NiTiCl6 [R3, no. 146] | MACE-MPA-0+D3(BJ) (machine-learned potential) | stiffness matrix element C44 3.10 GPa | Poisson's ratio (Hill) 0.268
BiSbS3, isolated sheet | LAK (remark: doubtful) | electron affinity χ 4.91 eV
Ge2BiSbTe5(010) slab [Cm, no. 8], 6.1 Å film | PBEsol | ionisation energy 4.49 eV
Ni3PdGeSi3 [Pm] | LDA | density of states N(E) averaged over approximately E_F ± 0.4 eV 0.292 states/eV per atom
Ge7Si [Amm2, no. 38] | PBE | length of lattice vector a 4.056 Å | length of lattice vector b 8.106 Å | lattice parameter c 11.43 Å
CaF2 [Fm-3m], (111) surface, 12.5 Å film | PBE | calculated smallest direct gap 7.046 eV; vs experiment: bulk CaF2 (Fm-3m): smallest direct gap = 12.1 eV (far-UV reflectance)
AlGa3O6 [R3, no. 146] | PBE | maximum phonon frequency at Γ (simulation cell) 654.1 cm⁻¹ | energy of mixing ΔE_mix (reference states: Al2O3 and Ga2O3, both in space group R-3) 10.70 meV per atom
TlBiSeTe [R3m] | WC | calculated largest energy gap near the Fermi level 0.281 eV | calculated energy gap between occupied and unoccupied states 0.281 eV
AlB4Sb5 [Cm, no. 8], P-for-Sb substitution (site 2 of 5), 1 in 15 | PBE | substitution energy -0.62 eV
rhombohedral Bi [R-3m] | PBE | length of lattice vector a 4.583 Å | lattice parameter c 12.16 Å | volumetric mass density 9.411 g/cm^3 | average distance from each atom to its closest neighbor 3.107 Å | smallest interatomic separation 3.107 Å; vs experiment: a = 4.56, c = 11.87 Å (single crystal), density = 9803 kg/m³, or 9.803 g/cm³ (rhombohedral)
wurtzite AlP(11-20) slab [P63mc, no. 186], 5.8 Å film | PBEsol | average distance from each atom to its closest neighbor 2.332 Å | film thickness t from the outermost nuclear positions 4.215 Å | smallest interatomic separation 2.306 Å
K2TaNbO6 [R3m, no. 160] | PBE | maximum phonon frequency at Γ (simulation cell) 872.8 cm⁻¹ | energy of mixing ΔE_mix (reference states: KNbO3 and KTaO3, both in space group R3m) 3.453 meV per atom